Simulation summary

Q: What does r²SCAN50 give for Na2LaScSeS3 (space group #6) ((010) biaxial strain, ε = +1%)?
A: The calculated smallest direct gap is 5.347 eV, the energy relative to the unstrained cell is 1.432 meV/atom and the mean in-plane stress, positive in tension is 0.966 GPa.

Task: estimate the rMS-RPBEl result for BeZnSeTe (space group #25) (uniaxial [001] strain of +1%).
Answer: volume 23.1 Å³/atom

Q: What does DFT-r2SCAN give for chalcopyrite AgAlSe2 (space group #122) (under an applied pressure of 1 GPa) (remark: without LO-TO splitting)?
A: The highest zone-center phonon is 367 cm-1.

Task: estimate the DFT-r2SCAN result for Cd3SnTe4 (space group #121) (lattice parameters set to Zn3SnTe4 values) (remark: without LO-TO splitting).
Answer: highest zone-center phonon 188 cm-1

Task: estimate the DFT-PBEsol result for SrGaPO (space group P3m1).
Answer: bulk modulus 74 GPa

Task: estimate the DFT-r2SCAN result for Ta8AlGaGe2 (space group #89).
Answer: density 13.93 g/cm³, mean distance to the nearest neighbour 2.638 Å, lattice constant a 6.270 Å, lattice constant c 5.122 Å, mean distance from Al to its 10 nearest neighbours 2.666 Å and mean distance from Ga to its 10 nearest neighbours 2.654 Å

Q: What does DFT-PBEsol give for Y2Cu3Si (space group #166)?
A: The elastic constant C33 is 164.8 GPa, the elastic constant C44 is 46.84 GPa, the Drude plasma energy (mean over directions) is 3.872 eV, the Drude plasma energy (in the basal plane) is 3.579 eV, the Drude plasma energy (along c) is 4.399 eV and the resistivity times mean free path, ρλ (mean over directions) is 14.74 10⁻¹⁶ Ω m².

Q: What does HSEsol+SOC give for HfPtPd2 (space group #123)?
A: The volume is 15.4 Å³/atom.

Task: estimate the DFT-HSE06 result for Ta2BeCo3 (space group #166).
Answer: calculated band gap 0.00 eV

Task: estimate the DFT-PBEsol result for Zr3N4 (space group #12) (remark: doubtful).
Answer: static dielectric constant 47.9
When Zr3N4 (amorphous) is measured, the static permittivity is 36 (film, grown by atomic layer deposition).

Task: estimate the DFT-HSE06 result for alpha-cristobalite GeO2.
Answer: volume 15.6 Å³/atom
Experimentally, GeO2 (P42/mnm) has a volume of 9.26 Å³/atom (diffraction).

Q: What does DFT-r2SCAN give for AlBAs2 (space group #31)?
A: The formation energy is -0.16 eV/atom.